SrCaPI (Pmm2) (at 4.5 GPa) was studied in GW (G0W0 from PBEsol), where its theoretical bandgap energy equals 1.86 eV.

Within PBE, WNiCuAl (P4mm) (at the lattice parameters of TiNiCuAl) is found to have a theoretical bandgap energy of 0.00 eV.

Within PBE0, bismuth fluoride (Pm-3m) is found to have a theoretical bandgap energy of 4.87 eV.

PrBi2O4Cl (P4/mmm) was studied in HSE06, where its theoretical bandgap energy equals 0.00 eV.

Within revPBE, Zr6CN3 (R3) (uniaxial strain ε = +2.25% along [0001]) is found to have a theoretical bandgap energy of 0.00 eV.

yttrium orthotantalate (P-4m2) was studied in HSE06@PBE, where its theoretical bandgap energy equals 4.39 eV. When YTaO4 (phase not stated) is measured, the optical gap is 5.0 eV (luminescence excitation spectrum).

Y2InGaO6 (R3) was studied in PBEsol, where its theoretical bandgap energy equals 3.34 eV.

Within SCAN, TiTaGe2 (Pmm2) (under biaxial strain of -1% in the (100) plane) is found to have a theoretical bandgap energy of 0.00 eV.

Within MS2, AlN (F-43m) is found to have a theoretical bandgap energy of 3.62 eV. Measurements on AlN (F-43m) find a band gap of 5.34 eV (zincblende).

Within HSE06@PBE, HfGeSiO6 (P2) is found to have a theoretical bandgap energy of 6.14 eV.

Within HSE06@PBE, Cs2PbO3 (Cmcm) is found to have a theoretical bandgap energy of 3.00 eV.

rubidium bromide (Fm-3m) (at the lattice parameters of RbCl) was studied in B3LYP, where its theoretical bandgap energy equals 6.35 eV. Experiment gives unstrained RbBr (rocksalt, Fm-3m) a band gap of 7.4 eV.

Zr2MnCoSe2 (R3m) (under biaxial strain of -2% in the (0001) plane) was studied in PBE, where its theoretical bandgap energy equals 0.00 eV.

Within GW (G0W0 from LDA), SrHfO3 (P4mm) is found to have a theoretical bandgap energy of 5.79 eV. In experiments on SrHfO3 (cubic perovskite, Pm-3m), the band gap is 6.1 eV.

Ba3SrTa2O9 (P-3m1) was studied in LDA, where its theoretical bandgap energy equals 3.37 eV.

In3Ga2P3As2 (Imm2) (under biaxial strain of +0.75% in the (010) plane) was studied in HSE06, where its theoretical bandgap energy equals 1.27 eV.

LaBrCl2 (Pm) (uniaxial strain ε = +1.5% along [100]) was studied in PBE0@PBE, where its theoretical bandgap energy equals 6.85 eV.

Within PBE+D3(BJ), BAlP2 (R3m) is found to have a theoretical bandgap energy of 0.51 eV.

CuPt-ordered GaP0.5As0.5 (uniaxial strain ε = -1.5% along [0001]) was studied in HSE06@PBE, where its theoretical bandgap energy equals 1.52 eV. In the lab, unstrained GaP0.5As0.5 (alloy, F-43m) shows a band gap of 2.0 eV (300 K).

Within PBE, Fe2Co3Ni (P3m1) is found to have a theoretical bandgap energy of 0.00 eV.

Within PBE0@PBE, Pb4S2SeTe (Pm) (+2.25% biaxial strain in (100), no Poisson relaxation) is found to have a theoretical bandgap energy of 1.21 eV.

ordered Mg0.5Zn0.5O (R3m) (-4.5% biaxial strain in (0001), no Poisson relaxation) was studied in HSE06@PBE, where its theoretical bandgap energy equals 3.60 eV. Experiment gives Mg0.5Zn0.5O (alloy) a band gap of 4.5 eV (film, metastable solid solution).

Within PBEsol, Sc2GeHfO7 (Cm) is found to have a theoretical bandgap energy of 4.37 eV.

Within PBEsol+D3(BJ), NaBBr4 (Cmcm) is found to have a theoretical bandgap energy of 4.08 eV.

TaHf2NbC4 (Pmmm) was studied in PW91, where its theoretical bandgap energy equals 0.00 eV.

Cs2LiLaCl6 (P4/mmm) (-1% biaxial strain in the (001) plane) was studied in r²SCAN0, where its theoretical bandgap energy equals 5.93 eV.

Within GW (G0W0 from PBE), ordered MoS1.5Se0.5 (P3m1) (uniaxial strain ε = +0.5% along [1-100]) (remark: doubtful) is found to have a theoretical bandgap energy of 1.12 eV. Measurements on MoS1.5Se0.5 (alloy, P63/mmc) find an optical gap of 1.79 eV (1 layer, photoluminescence).

Within GW (G0W0 from PBE), ordered Sn0.75Si0.25C (P-43m) is found to have a theoretical bandgap energy of 2.23 eV.

Within PBE, cubic barium titanium oxide (Pm-3m) is found to have a theoretical bandgap energy of 1.76 eV. As measured, it has a band gap of 3.41 eV (thermal gap from high-temperature equilibrium conductivity (above 600 C), conductivity minimum vs PO2).

Within rev-vdW-DF2, ordered Hf0.5Ti0.5Ge (Amm2) is found to have a theoretical bandgap energy of 0.00 eV.

Within GFN1-xTB (tight binding), ordered Si0.125Ge0.875 (P3m1) (-4.5% strain along [0001], no Poisson relaxation) is found to have a theoretical bandgap energy of 0.00 eV.

Within PBEsol, clinosafflorite (cobalt diarsenide) (sheared by +4.5% between the [010] and [001] axes) (remark: doubtful: the gap is so narrow that the bands may be crossed or inverted) is found to have a theoretical bandgap energy of 0.06 eV. In experiments on unstrained CoAs2 (P21/c), the band gap is 0.35 eV (thermal gap, approximate).